CdScLa [P4/nmm, no. 129] / r²SCAN (remark: the magnetic order is undecided) / magnetic moment: 0.0 μB per atom
AgSbTe [C2/m, no. 12] / Boltzmann equation in the hybrid HSE06 / mean width of the phonons, as a share of their frequency, at 300 K by the Boltzmann equation in HSE06: 13.90 %
CuLaTe2 [R-3m, no. 166] / r²SCAN / density: 4.63 g/cm³ / energy above competing phases: 246 meV/atom / cohesive energy: 4.06 eV/atom
InLa3Te6 [P-1, no. 2] / r²SCAN / electronic permittivity: 10.66
RhW [Pmma, no. 51], (011) face / GGA-PBEsol / work function: 4.7 eV
antifluorite Mg2Si / HSE06, on the structure from r2SCANh / electronic permittivity in HSE06: 12.85; vs lab value: electronic permittivity = 13.3
walstromite (Ca2BaSi3O9) / r2SCAN+rVV10 / volume: 13 Å³ per atom; vs lab value: volume = 13.20 Å³/atom (diffraction)
Y2Ag3 [I4/mmm] / r²SCAN / formation energy: -0.3 eV per atom
cubic Y2O3, (111) face / r²SCAN / surface energy: 1.1 J/m²; vs lab value: Y2O3 (cubic, Ia-3): mean surface energy = 1.66 J/m² (surface enthalpy)
GaCeSbO6 [P312, no. 149] / r²SCAN / volume: 13 Å³ per atom
ordered LaTe0.75S0.25 [R-3m, no. 166] / LDA / theoretical band gap: 0.0 eV
NaK2Cl3 [P-3m1, no. 164] / a photodiode's simulation (drift-diffusion, with HSE06's gap and AMSET on r2SCAN's bands) / quantum efficiency at 213 nm: 0.00 %
Bi2TiO5 [Cmc21], temperature: 300 / Boltzmann equation in the hybrid HSE06 / mean lattice thermal conductivity at 300 K by the Boltzmann equation in HSE06: 1.47 W/(m K) / lattice thermal conductivity in its worst direction at 300 K by the Boltzmann equation in HSE06: 1.16 W/(m K) / ratio of the best direction's lattice thermal conductivity to the worst's at 300 K by the Boltzmann equation in HSE06: 1.63 / mean width of the phonons, as a share of their frequency, at 300 K by the Boltzmann equation in HSE06: 6.03 % / share of the lattice thermal conductivity that is tunnelling between modes at 300 K by the Boltzmann equation in HSE06: 33.70 %
Al2Zn2S5 [C2, no. 5], temperature: 300, grain: 20 / Boltzmann equation in r2SCAN / mean lattice thermal conductivity at 300 K by the Boltzmann equation in r2SCAN: 9.03 W/(m K) / lattice thermal conductivity in its worst direction at 300 K by the Boltzmann equation in r2SCAN: 8.26 W/(m K) / ratio of the best direction's lattice thermal conductivity to the worst's at 300 K by the Boltzmann equation in r2SCAN: 1.26 / mean width of the phonons, as a share of their frequency, at 300 K by the Boltzmann equation in r2SCAN: 1.24 % / share of the lattice thermal conductivity that is tunnelling between modes at 300 K by the Boltzmann equation in r2SCAN: 1.00 % / mean lattice thermal conductivity in r2SCAN at 300 K in grains of 20 nm: 1.61 W/(m K)
ZrW7 [P4/mmm], (113) surface / r2SCAN+rVV10 / surface energy: 3.7 J/m²
Nd4SbTe3 [Cmmm, no. 65] / r2SCAN+rVV10 / width of the clear window above the lowest plasmon: 0.00 eV / width of the hyperbolic range of photon energy: 0.00 eV / chroma C*: 14 / lightness L*: 52 / redness a*: -7 / yellowness b*: -12
Bi2In5Te [I4/mcm, no. 140] / r2SCAN+rVV10 / theoretical band gap: 0.0 eV
defect chalcopyrite In2ZnTe4 / HSE06 / lattice thermal conductivity in its best direction at 300 K by the Boltzmann equation in HSE06: 3.89 W/(m K)
B-site ordered inverse spinel Fe2NiO4 [P4122, no. 91], temperature: 300 / Boltzmann equation in r2SCAN+U / mean width of the phonons, as a share of their frequency, at 300 K by the Boltzmann equation in r2SCAN+U: 1.22 % / share of the lattice thermal conductivity that is tunnelling between modes at 300 K by the Boltzmann equation in r2SCAN+U: 2.56 %
BiOS [Cmce, no. 64] / the Bethe-Salpeter equation for an X-ray absorption spectrum (on r2SCAN's bands) / cross-section at the first peak of the S K edge by the Bethe-Salpeter equation: 0.35 Mb
HgCdO2 [C2/m] / HSE06 / theoretical band gap: 1.9 eV
YMoO3 [Pnma] / r2SCAN+U / shear modulus: 71 GPa / Young's modulus: 190 GPa
CdAg2GeSe4 [Pna21, no. 33], carriers: electrons / HSE06 / electron mass in HSE06, in the lightest direction: 0.12 mₑ / electron mass in HSE06, in the heaviest direction: 0.13 mₑ / assured density-of-states mass of the electrons in HSE06: 0.12 mₑ / complexity factor of the electrons in HSE06: 0.9 / assured complexity factor of the electrons in HSE06: 0.9 / least vertical distance from the electrons' band to the next, near its edge, in HSE06: 1.11 eV
CuRbO2 [Cmcm, no. 63] / derived from AMSET without the carriers' screening of phonons (r2SCAN's bands fitted to HSE06's, with spin-orbit coupling), and from the phonons' Boltzmann equation (r2SCAN+U) / peak figure of merit with electrons at 900 K for the lattice scaled from 300 K: 0.273
CoMn [R-3m, no. 166] / r²SCAN / density: 7.72 g/cm³ / energy above competing phases: 221 meV/atom / cohesive energy: 3.95 eV/atom / states at Fermi level: 0.89 per eV per atom
DyV2Fe10 [Immm], (112) surface / r²SCAN / surface energy: 2.3 J/m²
Ga3O7P [R3m, no. 160], (01-11) face / r²SCAN / surface energy: 1.5 J/m²
Au2CaO4 [I41/a, no. 88], temperature: 300, mass of: Ca, mass: 300.0 / Boltzmann equation in r2SCAN, with Ca's mass set to 300 / mean lattice thermal conductivity at 300 K by the Boltzmann equation in r2SCAN, with one element's mass changed: 7.61 W/(m K) / lattice thermal conductivity in its best direction at 300 K by the Boltzmann equation in r2SCAN, with one element's mass changed: 8.47 W/(m K) / lattice thermal conductivity in its worst direction at 300 K by the Boltzmann equation in r2SCAN, with one element's mass changed: 7.18 W/(m K) / ratio of the best direction's lattice thermal conductivity to the worst's at 300 K by the Boltzmann equation in r2SCAN, with one element's mass changed: 1.18 / mean lattice thermal conductivity with one isotope of each element at 300 K by the Boltzmann equation in r2SCAN, with one element's mass changed: 7.72 W/(m K) / mean width of the phonons, as a share of their frequency, at 300 K by the Boltzmann equation in r2SCAN, with one element's mass changed: 0.87 %
TiC2O6 [Pa-3, no. 205] / r²SCAN / shear modulus: 15 GPa / Young's modulus: 41 GPa
Ga9Mg2La3 [Immm, no. 71] / r²SCAN / shear modulus: 44 GPa / Young's modulus: 108 GPa
Al2Ca2S5 [P-3m1, no. 164] / HSE06 / theoretical band gap: 2.6 eV
ZnCa2AsN [P21/m, no. 11] / r2SCAN+rVV10 / bulk modulus: 67 GPa